Calculated properties

Experiment gives SnBr4 (P21/c) a = 10.59, b = 7.1, c = 10.66 Å (diffraction, on the paper's own axes). Experiment gives SnBr4 (P21/c) at ambient pressure a density of 3.7 g/cm³ (298 K). r2SCAN+D3(BJ) gives monoclinic SnBr$_{4}$ (space group P2$_{1}$/c) (under 2 GPa) an a-axis lattice constant of 9.765 Å, a b of 6.599 Å, a c-axis lattice parameter of 9.861 Å, a crystallographic density D$_{x}$ of 4.675 g/cc, a ⟨d$_{NN}$⟩ of 2.445 Å and a shortest Br–neighbor distance in the first coordination shell of 2.442 Å. PBEsol predicts that L11 PtCu (space group R-3m) has a V/N of 13 Å³ per atom. r2SCAN gives hexagonal Ru$_{6}$Ge$_{2}$Si (space group P$\bar{6}$) (+1% biaxial (0001) strain at constant perpendicular cell length) a near-Fermi-level density of states (DOS, window half-width ≈ 0.2 eV) of 0.726 states/eV per atom. PBE predicts that trigonal Cd$_{3}$Zn$_{3}$S$_{4}$Se$_{2}$ (space group P3m1) (-1% biaxial strain parallel to (0001)) has a harmonic mean of the directional hole effective masses of 0.395 m₀, an E$_{strain}$ of 1.827 meV per atom and a direction-averaged in-plane stress σ$_{ip}$ (positive for tension) of -1.029 GPa. PBEsol gives Cd2ZnSeTe2 (space group Imm2) a harmonic mean of the directional hole effective masses of 0.133 m₀. PET-MAD-S 1.6 (machine-learned potential) gives SnGeO4 (space group Cmmm) (remark: without LO-TO splitting) an ω$_{max}$(Γ) of 803 cm-1. PBEsol predicts that GaAlAsSb (space group R3m) has a V/N of 26 Å³ per atom. PBE predicts that a sheet of Pb2Sn2I7Br (+4% biaxial strain in its plane) has a ⟨d$_{NN}$⟩ of 3.196 Å, a thickness d from the bottommost to the topmost atom of 3.561 Å, a shortest I–neighbor distance in the first coordination shell of 3.223 Å and a d$_{max}$ from I to its first coordination shell of 3.335 Å. PBEsol gives a sheet of SnVS4 a ⟨d$_{NN}$⟩ of 2.395 Å, a thickness d from the bottommost to the topmost atom of 2.865 Å, an a-axis lattice constant of 3.403 Å, a b of 6.223 Å and a mean Sn-site bond distance (CN = 6) of 2.559 Å. rigid-ion Morse (force field) gives orthorhombic Mg$_{2}$ZnO$_{3}$ (space group Immm) (-2.4% biaxial strain parallel to (010)) an E$_{strain}$ of 12.61 meV per atom and a direction-averaged in-plane stress σ$_{ip}$ (positive for tension) of -9.576 GPa. Experimentally, unstrained Si3N4 (P63/m) has a volume of 10.42 Å³/atom (diffraction). PBEsol predicts that β-Si$_{3}$N$_{4}$ (-0.5% biaxial strain parallel to (10$\bar{1}$0)) has a V/N of 10 Å³ per atom. PBEsol gives cassiterite (SnO$_{2}$) (+3% uniaxial deformation along [001], cell otherwise fixed) an E$_{strain}$ of 12.36 meV per atom and an axial stress under uniaxial loading (tensile positive) of 10.87 GPa.